Q: What does r2SCAN+D3(BJ) give for ordered WS1.25Se0.75 in Pm?
A: The a-axis length is 5.567 Å, the unit cell dimension b is 3.217 Å, the lattice parameter c is 12.72 Å and the conventional unit-cell parameter β is 90.43 deg.

Task: estimate the DFT-PBE result for Ge5Si in I-4m2.
Answer: a-axis length 4.036 Å and lattice parameter c 17.14 Å

Q: What does DFT-r2SCAN give for C substituting for N in Hf3ZnN in Cmcm (1 in 6)?
A: The a-axis length is 3.317 Å, the unit cell dimension b is 11.24 Å, the lattice parameter c is 8.795 Å, the mean dopant–neighbour distance over the 6 closest atoms is 2.259 Å and the per-atom volume change ΔV/V0 is 0.601 %.

Task: estimate the r2SCAN+D3(BJ) result for Ta substituting for Nb in NbWSe3Te in P3m1 (1 in 4).
Answer: a-axis length 3.440 Å, lattice parameter c 13.13 Å and per-atom volume change ΔV/V0 0.207 %

Task: estimate the DFT-r2SCAN result for an Al substitutional on Sn (Al_Sn) in vacancy-ordered double perovskite rubidium hexachlorostannate in Fm-3m (substituted fraction x = 1/4).
Answer: a-axis length 10.12 Å, mean dopant–neighbour distance over the 6 closest atoms 2.318 Å and per-atom volume change ΔV/V0 -1.760 %

Task: estimate the DFT-PBEsol result for a Ge substitutional on Al (Ge_Al) (site 2 of 2) in ordered Ga0.5Al0.5N in P3m1 (substituted fraction x = 1/8).
Answer: a-axis length 3.162 Å, lattice parameter c 10.24 Å, mean dopant–neighbour distance over the 4 closest atoms 1.957 Å and per-atom volume change ΔV/V0 1.590 %

Task: estimate the DFT (LDA) result for In2Al2PAs3 in Pm.
Answer: a-axis length 5.756 Å, unit cell dimension b 4.078 Å, lattice parameter c 8.182 Å and conventional unit-cell parameter β 90.11 deg

In experiments on HfN (cubic, Fm-3m), the density is 13.94 g/cm³ (theoretical (X-ray) density).
Task: estimate the DFT-PBE result for hafnium nitride (HfN) in Immm.
Answer: a-axis length 3.203 Å, unit cell dimension b 3.207 Å, lattice parameter c 4.537 Å, density ρ 13.71 g cm⁻³, ⟨dNN⟩ 2.267 Å and N–neighbour distance averaged over the 6 closest atoms 2.267 Å

In the lab, RbH (Fm-3m) shows a = 6.04 Å (NaCl type (B1)).
Q: What does DFT-PBEsol give for rock-salt RbH in Fm-3m?
A: The a-axis length is 5.907 Å.

When MoSe2 (P63/mmc) is measured, a = 3.286 Å (synchrotron powder XRD).
Task: estimate the rev-vdW-DF2 result for 2H-molybdenum diselenide.
Answer: a-axis length 3.303 Å and lattice parameter c 13.03 Å

Q: What does DFT-PBEsol give for SnCdSeTe in R3m?
A: The a-axis length is 4.242 Å, the lattice parameter c is 20.33 Å, the density ρ is 6.880 g cm⁻³, the ⟨dNN⟩ is 2.919 Å and the minimum nearest-neighbour distance is 2.843 Å.

Task: estimate the DFT-r2SCAN result for an In substitutional on Ru (In_Ru) in ruthenium ditelluride (RuTe2) in Pa-3 (dopant: In, 12.5%).
Answer: a-axis length 6.528 Å, mean dopant–neighbour distance over the 6 closest atoms 2.894 Å and per-atom volume change ΔV/V0 4.157 %